First-principles data

Ta8Ru in R-3 by r²SCAN+rVV10 -> average volume per atom 17.3 Å³ per atom
BiAc2Te in Pmmn by r²SCAN, from the Fermi surface -> average plasma frequency ω_p 3.62 eV
Al6Ba5O14 in Cmc21 by HSE06 -> calculated E_g (direct) 5.58 eV, theoretical density 4.65 g/cm³, energy relative to competing phases 71 meV/atom
RhBa2C2 in P-3m1 by r2SCAN -> theoretical density 5.66 g/cm³, energy relative to competing phases -82 meV/atom, energy of cohesion 5.23 eV per atom, DOS at the Fermi level 0.81 per eV per atom
Mn2SrP2 in I4/mmm by r2SCAN -> theoretical density 4.36 g/cm³, energy relative to competing phases -123 meV/atom, energy of cohesion 4.00 eV per atom
CdLi2I4(213) surface in I-42m by r²SCAN+rVV10 -> surface energy σ 0.25 J/m^2
GeSe2 in C2/c by r²SCAN+rVV10 -> formation energy -0.26 eV per atom; vs expt.: GeSe2 (P21/c): formation enthalpy -0.353 eV per atom (by combustion calorimetry in fluorine)
Nd3S4 in I4/mmm by r2SCAN -> degree of cancellation of the positive thermal expansivity contribution by negative-γ phonon modes at room temperature (r2SCAN meta-GGA) 3 %, α_V/3 at room temperature (r2SCAN, full QHA) 9.1 ppm/K; vs expt.: Nd3S4 (I-43d): linear thermal expansion coefficient 14.5 10⁻⁶/K
ZnCu2SiSeS3(100) surface in P1 by r2SCAN -> surface energy σ 0.49 J/m^2
1T-TiTe2 in P-3m1 by derived from Eliashberg theory (on r²SCAN's linear response, with PBEsol's spin-orbit correction) -> B_c(0 K) 0 mT
SnAu2ZnS4 in I-42m by HSE06 -> N_v*K* (electrons, HSE06) 0.8, HSE06 electron effective mass along the lightest direction 0.09 m₀, m_e* (HSE06, heaviest direction) 0.16 m₀, smallest HSE06-calculated vertical energy difference between the electron band and the next band near the CB edge 2.69 eV, assured HSE06 conduction-band complexity factor 0.8, assured electron density-of-states effective mass (HSE06) 0.09 m₀
orthorhombic TiY2O5 in Pnma by HSE06 -> BTE-calculated a-axis lattice thermal conductivity κ_L at room temperature at the HSE06 level 5.77 W/m·K, HSE06 phonon thermal conductivity in the b direction at room temperature from Boltzmann transport theory 9.78 W/m·K, lattice part of the thermal conductivity parallel to c at room temperature (Boltzmann transport theory, HSE06 hybrid DFT) 6.24 W/m·K, cutoff MFP giving half of the total lattice thermal conductivity at room temperature by the BTE with the HSE06 hybrid functional 53.8 nm, directionally averaged lattice thermal conductivity κ_L of the isotopically pure crystal at room temperature from the HSE06 phonon BTE 7.28 W/m·K, proportion of heat-carrying phonon scattering due to 4-phonon interactions at room temperature (Peierls-Boltzmann equation, HSE06 hybrid functional) 2.9 %
Cu2SiSe2S in Cmc21 by phonons at Γ and the response to a field (r²SCAN) -> relative permittivity ε_r (static, AMSET input) 11.0, effective polar phonon energy 38 meV
Nb3Ga2 in P4/mbm, (310) surface by r2SCAN -> work function Φ 4.24 eV
NiZn2SeO6 in R3 by r²SCAN+U -> max. atomic moment 1.68 Bohr magnetons, μ_0M 0.00 T, magnetic energy difference ΔE = E_other − E_FM (lowest-energy other order) -1 meV per magnetic atom
Ag2Nb4O11 in Cc by r²SCAN with the gap of HSE06, with independent particles -> Im(ñ) of the film at 633 nm 0.00, film refractive index at 633 nm 2.42
Rh2Mg in Pnma by r²SCAN+rVV10 -> signed spin polarisation of the current (majority +, minority −) 0.00 %, root-mean-square band velocity at E_F 2.36 10⁵ m/s, lowest plasma frequency ω_p along any direction 3.06 eV, ρλ figure of merit 12.2 10⁻¹⁶ Ω m², minimum ρλ over the transport axes 10.0 10⁻¹⁶ Ω m², ρλ along the worst axis 14.2 10⁻¹⁶ Ω m²
GaAlSb2 in R3m by HSEsol -> total (electronic + ionic) dielectric constant 13.0
YSiH in Cmcm by Boltzmann equation in r²SCAN -> proportion of κ_L due to wave-like phonon tunnelling at room temperature (Boltzmann equation, r2SCAN) 0.43 %, mean fractional phonon linewidth at room temperature from r²SCAN Boltzmann transport calculations 0.69 %
Ba2AlGe2 in Ibam by r2SCAN -> blueshift of the highest-frequency Raman-active mode under 1% linear compression 9.38 cm^-1
Ga4Mg4Sm3 in Immm by r2SCAN -> B_0 61 GPa
Hf3O in R-3c by r2SCAN -> B_0 158 GPa
VZn2BiO6 in P-1 by DD-RSH-CAM with spin-orbit coupling -> calculated DD-RSH-CAM minimum direct gap minus fundamental gap 0.00 eV
Mn2WB4(015) surface in Immm by r2SCAN -> work function Φ 4.54 eV
Cr2CuO4 in I41/amd by r²SCAN+U -> phonon mean free path at 50% cumulative lattice thermal conductivity at room temperature (BTE, r2SCAN+U) 27.8 nm, 4-phonon to total scattering rate ratio τ_4ph⁻¹/τ_tot⁻¹ for heat-carrying modes (phonon BTE, r2SCAN+U, 300 K) 10.3 %, fraction of bulk lattice thermal conductivity retained at a grain size of 50 nm (300 K, r2SCAN+U) 56.1 %
Zn3Al2Se6 in R3 by r2SCAN -> largest principal value of the r2SCAN BTE lattice thermal conductivity tensor at room temperature 7.04 W/m·K
NaGaTeO5 in C2/c by r²SCANh -> formation energy -1.64 eV per atom
SnZr3O8 in P-43m by PBEsol -> average volume per atom 11.1 Å³ per atom
NiBi2O6 in P42/mnm by r²SCAN+U -> phonon mean free path at 50% cumulative lattice thermal conductivity at room temperature (BTE, r2SCAN+U) 52.6 nm, 4-phonon to total scattering rate ratio τ_4ph⁻¹/τ_tot⁻¹ for heat-carrying modes (phonon BTE, r2SCAN+U, 300 K) 7.2 %, fraction of bulk lattice thermal conductivity retained at a grain size of 50 nm (300 K, r2SCAN+U) 49.8 %
Ba3Ga3TaSi2O14 in P321 by G0W0@r²SCAN, with spin-orbit coupling where it matters, averaged at 300 K, over all directions -> average hole effective mass (G0W0) 4.02 m₀
GaLi3Cs2O4 in Ibam by r2SCAN -> total magnetic moment per atom 0.00 Bohr magnetons per atom
Ga3CuTb3 in C2/m by r2SCAN -> electrical resistivity at 300 K 87.0 μΩ cm